Computed values

RbK₅Cl₆ [#12], biaxial ε∥ = +2.25%, (100) plane / LDA / harmonic average of the effective mass of holes over crystal directions: 1.528 mₑ
FePtNi6 [Pmm2] / SCAN / D(E) averaged from about 0.2 eV below to about 0.2 eV above EF: 0.961 states/eV per atom / spin polarization around the Fermi energy: -68.76 % / largest single-site spin moment (m_max): 3.171 μ_B
ordered ScTa₀.₅Nb₀.₅O₄ [#3] / r²SCAN / electron band mass: 2.03 mₑ
BiTaS₂Se₂ [#8], uniaxial [010] strain of +1.5% / PBE+D3(BJ) / unit-cell parameter a: 12.21 Å / b: 3.643 Å / unit-cell edge length c: 6.604 Å / crystal density: 6.999 g/cm^3 / mean nearest-neighbour (NN) spacing: 2.543 Å / d_min(S–first shell): 2.315 Å
FeGa₂Te₄ [#111], under an applied pressure of 3 GPa / r2SCAN+rVV10 / net magnetization: 0.00 μB per atom
In₂Te₅ [#87] / PBEsol / B0: 20 GPa
SrPbZr₂O₆ [#25], under an applied pressure of 2.5 GPa / HSE06@PBE / theoretical lowest direct bandgap: 4.942 eV
Na3PSe3 [P213] / PBE / crystal density: 3.110 g/cm^3 / mean nearest-neighbour (NN) spacing: 2.613 Å / unit-cell parameter a: 8.961 Å / average P-site bond length (3 nearest neighbors): 2.309 Å
CdZnSnO₄ [#74] / PBEsol / enthalpy of formation: -1.45 eV/atom
NbWS₄ [#187], biaxial ε∥ = +4.5%, (0001) plane / GFN1-xTB (tight binding) / minimum optical phonon frequency ω_min at the Γ point (imaginary modes negative): 11.99 cm^-1
LiVSSe [#8] / PET-OMat-S (machine-learned potential) / enthalpy of formation: -0.98 eV/atom
Li₂PbMgP₂O₈ [#147], uniaxial [112̄0] strain of +0.8% / CHGNet 0.3.0 (machine-learned potential) / energy relative to the unstrained structure: 0.221 meV/atom / axial stress under uniaxial loading (tensile positive): 0.705 GPa
Gd2Au2GaP [P-6m2], at 8 GPa / r²SCAN / cell volume per atom: 19.6 Å³ per atom
ordered Ga₀.₅Al₀.₅P₀.₅Sb₀.₅ [#160], biaxial ε∥ = -0.75%, (0001) plane / LDA / theoretical energy band gap: 0.00 eV
ScGe₂SbS₅ [#156] / rVV10 / theoretical energy band gap: 0.83 eV
ordered Ga₀.₂₅Al₀.₇₅N [#8], biaxial ε∥ = -0.5%, (001) plane / r²SCAN / theoretical energy band gap: 4.14 eV; vs expt.: Ga0.25Al0.75N (alloy, wurtzite, P63mc): band gap 5.25 eV (film, 300 K, deep-UV photoluminescence)